Computed values

Formula; Symmetry; System; Functional; Remark; Result; observed
orthorhombic Hf6CdAg5; Cmm2; -; PET-OMat-S (machine-learned potential); without LO-TO splitting; highest Γ-point phonon frequency 163 1/cm; -
monoclinic Cu2NiSiO4; P2/m; under uniaxial strain of +1.6% in the [001] direction, other dimensions fixed; hybrid DFT (HSE06); without LO-TO splitting; highest Γ-point phonon frequency 774 1/cm; -
monoclinic Y2TeSeF2; C2/m; biaxially strained by +0.5% in the (010) plane; DFT (r2SCAN); -; V/N 22.9 Å³ per atom; -
Ag5In; P-62m; -; hybrid DFT (HSE06); -; formation energy from the elements -0.05 eV/atom; -
trigonal Cd3HgSTe3; P3m1; uniaxial strain ε = -0.5% along [11-20]; PET-MAD-S 1.6 (machine-learned potential); -; lowest q = 0 optical phonon frequency ν_opt (minus sign if imaginary) 18.17 1/cm; -
monoclinic HfZr2Ti3N6; C2/m; -; DFT (r2SCAN); -; "DOS near E_F (about ±0.4 eV) 0.387 states/eV per atom; highest Gamma-point phonon wavenumber of the calculated cell 545.1 1/cm; E_mix (ref. HfTiN2 and ZrTiN2, both R-3m) -0.108 meV per atom"; -
trigonal Zn2InSb2; P-3m1; -; DFT (PBEsol); -; lowest q = 0 optical phonon frequency ν_opt (minus sign if imaginary) 37.28 1/cm; -
tetragonal Ti4CuGa; I422; -; TPSS; -; DOS near E_F (about ±0.2 eV) 1.338 states/eV per atom; -
monoclinic YPb2SbO6; C2/m; shear strain of +1.5% between the [001] and [010] directions; MACE-MPA-0 (machine-learned potential); -; lowest q = 0 optical phonon frequency ν_opt (minus sign if imaginary) -35.36 1/cm; -
tetragonal KBe4As3; P4/mmm; -; PET-MAD-S 1.6 (machine-learned potential); -; "C44 24.72 GPa; polycrystalline Poisson's ratio ν (Hill average) 0.208; polycrystalline P-wave velocity 5.095 km s⁻¹; polycrystalline transverse sound velocity 3.094 km s⁻¹; Debye temperature Θ_D from the average sound velocity 393.7 K"; -
orthorhombic InAl2PAs2; Immm; in the GaAl2PAs2 lattice; PET-OMat-S (machine-learned potential); without LO-TO splitting; highest Γ-point phonon frequency 305 1/cm; -
triclinic BaSrPb2Br8; P-1; -; rVV10; -; B_0 17 GPa; -
In2Al2P3Sb; R3m; +1% biaxial strain in the (11-20) plane; hybrid DFT (HSE06); -; strain perpendicular to the (11-20) plane -0.613 %; -
monoclinic BiSbTe3; P2/m; -; r²SCAN+D3(BJ); -; electron effective mass m* 0.12 m₀; -
MoPt2Ni; P4/mmm; -; EAM (force field); -; "C44 68.48 GPa; polycrystalline Poisson's ratio ν (Hill average) 0.402; polycrystalline P-wave velocity 3.879 km s⁻¹; polycrystalline transverse sound velocity 1.571 km s⁻¹; Debye temperature Θ_D from the average sound velocity 218.8 K"; -
monoclinic ZrHf2S2Se4; C2/m; -; BEEF-vdW; doubtful: it includes the strain energy of another functional's geometry; formation energy from the elements -1.43 eV/atom; -
NaCl-type YAs; -; -; DFT (r2SCAN); -; highest Gamma-point phonon wavenumber of the calculated cell 195.8 1/cm; -
orthorhombic SnHfSi2O8; Cmmm; -; r²SCAN+rVV10; -; hole effective mass m_h* harmonically averaged over directions 1.541 m₀; -
orthorhombic Li2GeSe3; Imm2; biaxially strained by +1% in the (001) plane; hybrid DFT (HSE06); -; lowest q = 0 optical phonon frequency ν_opt (minus sign if imaginary) 55.44 1/cm; -
tetragonal MgLa2Y; P4mm; biaxially strained by -1.6% in the (001) plane; DFT (r2SCAN); -; "DOS near E_F (about ±0.2 eV) 1.244 states/eV per atom; Fermi velocity averaged over the Fermi surface 2.942 10⁵ m/s; elastic strain energy 1.241 meV per atom; direction-averaged in-plane stress σ_ip (positive for tension) -0.367 GPa"; -
orthorhombic Sr2Mg2HfScPd4; C222; -; PET-OMat-S (machine-learned potential); -; "Voigt–Reuss–Hill shear modulus 23.58 GPa; Young's modulus (Voigt–Reuss–Hill average) 62.62 GPa; polycrystalline Poisson's ratio ν (Hill average) 0.328; polycrystalline P-wave velocity 3.853 km s⁻¹; polycrystalline transverse sound velocity 1.949 km s⁻¹; Debye temperature Θ_D from the average sound velocity 227.6 K"; -
hexagonal Mn3Co; P63/mmc; -; DFT (r2SCAN); doubtful: a missing or small moment may come from starting with too little spin, or none; lowest q = 0 optical phonon frequency ν_opt (minus sign if imaginary) 18.30 1/cm; -
monoclinic Se2Br; C2/m; in the Se2Cl lattice; r²SCAN+D4; -; calculated lowest direct band-gap energy E_dir 1.204 eV; -
cubic Na2CaZnF6; Fm-3m; -; DFT (r2SCAN); -; "ρ_calc 3.028 g/cm³; mean nearest-neighbor separation 2.207 angstrom; cell length a 8.350 angstrom; average of the 12 shortest interatomic distances from the Na site 2.954 angstrom"; -
rhombohedral RbSbTe2; R3m; -; r²SCAN+D4; -; calculated bandgap 0.87 eV; -
trigonal YAlN2; P3m1; biaxially strained by -0.5% in the (10-10) plane; DFT (r2SCAN); -; "lattice parameter c 5.454 angstrom; ρ_calc 4.215 g/cm³; mean nearest-neighbor separation 1.973 angstrom; shortest bond length from Y to its first coordination sphere 2.146 angstrom; distance from Y to its farthest first-shell neighbor 2.339 angstrom; strain perpendicular to the (10-10) plane 0.520 %"; -
Rb4AuHCl2; P2/m; on the lattice of Cs4AuHCl2; r²SCAN0; -; calculated bandgap 3.93 eV; -
monoclinic Cd3Zn3O2Te4; Cm; -; DFT (PBEsol); -; formation energy from the elements -0.45 eV/atom; -
cubic RhSn2; Fm-3m; -; rSCAN; -; V/N 21.4 Å³ per atom; RhSn2 (I4/mcm): volume 19.25 Å³/atom (diffraction)
ScCo3B; Pm-3m; -; r²SCAN+SOC; -; net magnetic moment μ 0.22 μB/atom; -
Mg2NbO3; C2/m; -; DFT (r2SCAN); -; "ρ_calc 5.255 g/cm³; mean nearest-neighbor separation 2.069 angstrom; cell length a 5.234 angstrom; b-axis lattice constant 9.506 angstrom; lattice parameter c 2.885 angstrom; β (conventional cell) 123.4 °"; -
hexagonal LuAlSn; P-6m2; -; DFT (r2SCAN); without LO-TO splitting; highest Γ-point phonon frequency 246 1/cm; -